First-principles data

DFT-HSE06 gives LiY(CN2)2 (Pbcn) a computed minimum direct band gap of 4.90 eV and a computed band gap in the presence of spin-orbit coupling of 4.85 eV.
DFT-HSE06 gives rhombohedral F6 Na2 Pu1 Tl1 (R3) a computed minimum direct band gap of 3.79 eV.
GW (G₀W₀@r²SCAN) predicts that monoclinic sodium hydrazinidoborane (P2₁/c) has a computed minimum direct band gap of 7.77 eV, a spectral weight of the quasiparticle peak at the VBM of 0.81 and a QP weight at the CBM of 0.86.
DFT-HSE06 gives C9H13FN6O3 (P-1) a computed minimum direct band gap of 4.10 eV and a computed band gap in the presence of spin-orbit coupling of 4.05 eV.
DFT-HSE06 predicts that monoclinic Ba2 In1 La1 Te4 (P2/m) has a computed minimum direct band gap of 1.02 eV, a computed band gap in the presence of spin-orbit coupling of 0.39 eV and a computed direct band gap with SOC of 0.99 eV.
DFT-HSE06 gives cubic Mg1 Se4 Zn3 (P4̄3m) a computed minimum direct band gap of 2.64 eV, a computed band gap in the presence of spin-orbit coupling of 2.50 eV and a computed direct band gap with SOC of 2.50 eV.
DFT-HSE06 gives monoclinic Ca5 O6 Pd1 (C2/m) a computed minimum direct band gap of 3.08 eV.
DFT-HSE06 predicts that K2InSn2Cl7 (Imm2) has a computed minimum direct band gap of 2.84 eV, a computed band gap in the presence of spin-orbit coupling of 2.73 eV and a computed direct band gap with SOC of 2.73 eV.
DFT-HSE06 predicts that rhombohedral Ag1 Rh1 S2 (R3̄m) has a computed minimum direct band gap of 2.15 eV and a computed band gap in the presence of spin-orbit coupling of 1.63 eV.
In experiments on GaSb (F-43m), the band gap is 0.7 eV (ZnS type, 298 K) and the band gap is 0.67 eV. DFT-HSE06 predicts that cubic gallium(III) antimonide has a computed minimum direct band gap of 0.87 eV, a computed band gap in the presence of spin-orbit coupling of 0.63 eV and a computed direct band gap with SOC of 0.63 eV.
DFT-HSE06 predicts that monoclinic F5 Rb1 Tc1 (C2/c) has a computed minimum direct band gap of 3.46 eV.
DFT-HSE06 predicts that monoclinic As2 Ba2 Ca1 (P2₁/c) has a computed minimum direct band gap of 2.11 eV and a computed band gap in the presence of spin-orbit coupling of 2.09 eV.
DFT-r2SCAN gives orthorhombic Au1 S3 Sc1 Sn1 (Cmcm) a computed minimum direct band gap of 1.28 eV and a computed band gap in the presence of spin-orbit coupling of 0.62 eV.
DFT-HSE06 gives Cs3RbNa2As2 (P3m1) a computed minimum direct band gap of 0.91 eV and a computed band gap in the presence of spin-orbit coupling of 0.85 eV.
DFT-HSE06 predicts that triclinic Fe4 O24 P7 (P1̄) has a computed minimum direct band gap of 0.42 eV.
r²SCAN+rVV10 gives monoclinic C₁₂H₁₀AgN₃O₅ (C2) a computed minimum direct band gap of 2.07 eV.